First-principles data

PET-OMAD-S (machine-learned potential) run on orthorhombic nickel germanide (space group Pnma, #62), +2.25% shear, axes [010] and [100] finished: energy relative to the unstrained structure = 2.256 meV/atom, shear stress component = 2.468 GPa
N12 run on ReAu3Cu (space group C2/c), -3% biaxial strain in the (100) plane, other dimensions held finished: magnetic moment per atom = 0.00 Bohr magnetons per atom
DFT (r2SCAN) run on AlCoRuV (space group P4mm, #99), using the VRuCoGa cell parameters finished: single-crystal elastic constant C12 = 137.7 GPa, single-crystal elastic constant C13 = 133.3 GPa, single-crystal elastic constant C33 = 339.3 GPa, single-crystal elastic constant C44 = 117.5 GPa, maximum spin magnetic moment on a single atom = 1.097 Bohr magnetons, polycrystalline Poisson's ratio ν (Hill average) = 0.259
PET-MAD-S 1.6 (machine-learned potential) run on Cu₃Mg (space group Pmmn, #59) (remark: without LO-TO splitting) finished: maximum zone-center phonon frequency (no LO-TO splitting) = 305 cm^-1
hybrid DFT (HSE06) run on MgO₆SnY₂ (space group P6̄m2, #187), using the MgSc₂SnO₆ cell parameters finished: calculated min. direct gap = 2.319 eV
DFT (r2SCAN) run on NaPbMnH6 (space group F-43m) finished: crystal density = 5.020 g/cc, mean nearest-neighbour (NN) spacing = 1.847 Å, a-axis length = 7.277 Å, avg. NN distance at the Mn site (6 neighbors) = 1.638 Å
DFT (LDA) run on half-Heusler NiSbY, (001)-plane biaxial strain: +0.8% finished: calculated min. direct gap = 1.294 eV
B1WC run on HgLi₂S₂Se₂Si (space group Fmm2, #42) finished: mean atomic volume = 21.7 Å3/atom
HSE06+D3(BJ) run on HfTaSnTe6 (space group P3m1) finished: calculated Eg = 0.00 eV
DFT (r2SCAN) run on Ge₂O₇Pb₃ (space group R3̄c, #167) (remark: doubtful: it includes the strain energy of another functional's geometry) finished: ΔHf = -1.61 eV per atom
DFT (r2SCAN) run on USb (space group Pm-3m) finished: ΔHf = -0.57 eV per atom; vs observed: USb (Fm-3m): formation enthalpy = -138.1 kJ/mol (298.15 K, National Bureau of Standards selected thermochemical value)
DFT (r2SCAN) run on BaSe₃Y₂ (space group P3̄m1, #164), P3̄m1-type ordering finished: density of states within about 0.4 eV of the Fermi energy = 0.392 states/eV per atom
hybrid DFT (HSE06) run on HfNO₂Sc (space group I2₁2₁2₁, #24), (001)-plane biaxial strain: -1% finished: effective mass of electrons = 0.56 m0
DFT (r2SCAN) run on AlBr₆Sc (space group Fm3̄m, #225), using the ScGaBr₆ cell parameters finished: effective mass of electrons = 0.50 m0
DFT (PBEsol) run on simple cubic barium bismuthate, at a pressure of 8 GPa finished: mean atomic volume = 15.6 Å3/atom; vs observed: BaBiO3 (C2/m) at ambient pressure: volume = 16.51 Å³/atom (diffraction)
DFT (r2SCAN) run on Sr2Ti2Bi2OF2 (space group I4/mmm) finished: mean atomic volume = 20.3 Å3/atom
HSE06+D3(BJ) run on C₄Cl₃CoGeO₄ (space group R3, #146), at a pressure of 0.5 GPa finished: mean atomic volume = 18.6 Å3/atom
SevenNet-0 (machine-learned potential) run on CsHI2 (space group I4/mcm) finished: lowest q = 0 optical phonon frequency ν_opt (minus sign if imaginary) = -799.3 cm^-1
r2SCAN50 run on MgBeMn2Te4 (space group Cm), +1.5% uniaxial strain along [010] finished: calculated Eg = 4.98 eV
DFT (r2SCAN) run on AuCaCoSi₂ (space group I4̄m2, #119) finished: crystal density = 6.901 g/cc, mean nearest-neighbour (NN) spacing = 2.559 Å, a-axis length = 4.113 Å, c = 10.02 Å, avg. NN distance at the Au site (4 neighbors) = 2.439 Å
BEEF-vdW run on Al₈Cu₃NiRu₄ (space group Amm2, #38), (010)-plane biaxial strain: -0.5% finished: density of states within about 0.4 eV of the Fermi energy = 0.347 states/eV per atom
DFT (r2SCAN) run on CaO₆SeTi (space group P312, #149) finished: VRH shear modulus G = 57.49 GPa, Hill-averaged Young's modulus = 148.6 GPa, single-crystal elastic constant C11 = 271.3 GPa, single-crystal elastic constant C12 = 130.0 GPa, single-crystal elastic constant C13 = 59.83 GPa
PBEsol+D3 run on carbon dioxide-III (space group Cmce, #64) finished: mh* (harmonic average over directions) = 2.529 m0
DFT (PBEsol) run on AlCu₂InSe₄ (space group C2, #5) finished: median optical transition energy E_med = 3.705 eV, ΔE vs. I4̄2m order = -0.861 meV/atom